Calculated properties

At the r²SCAN+D3(BJ) level, Ag6InSn (No. 123) (remark: doubtful: it includes the strain energy of another functional's geometry) shows a ΔH_f of 0.00 eV per atom.
According to DFT-PBE, ScGaAl2O6 (No. 146) has a calculated band gap of 4.74 eV.
According to SevenNet-0+D3(BJ) (machine-learned potential), Mg2Zn5STe6 (No. 160) has a ΔH_f of -0.54 eV per atom.
According to PBE+D3(BJ), NbSnS4 (No. 10) (at 4 GPa) has a unit-cell parameter a of 5.311 angstrom, a unit-cell edge length b of 3.441 angstrom, a c-axis length of 6.360 angstrom, a density of 4.855 g cm⁻³, an average nearest-neighbor distance of 2.473 angstrom and an average distance from the Nb site to its 6 nearest neighbors of 2.460 angstrom.
At the DFT-PBE level, KGdIr2S6 (No. 123) shows a DOS within ~0.2 eV of E_F of 0.871 states/eV per atom and a spin polarization around the Fermi energy of 2.38 %.
According to PBEsol+D3(BJ), Li2AuSn (No. 216) (at 4.5 GPa) has a DOS within ~0.2 eV of E_F of 0.225 states/eV per atom and a Fermi velocity averaged over the Fermi surface of 11.27 10⁵ m/s.
According to r²SCAN+D3(BJ), Ga4TeSe3 (P-3m1) (+2.25% shear strain between [11-20] and [0001]) has an energy relative to the unstrained structure of 0.381 meV/atom and a tangential stress of 0.194 GPa.
According to PBE+D3(BJ), rocksalt SnSb (+1.6% biaxial strain in the (001) plane) has a volume per atom of 29.7 Å3/atom. As measured, unstrained SnSb (Fm-3m) has a volume of 28.79 Å³/atom (diffraction).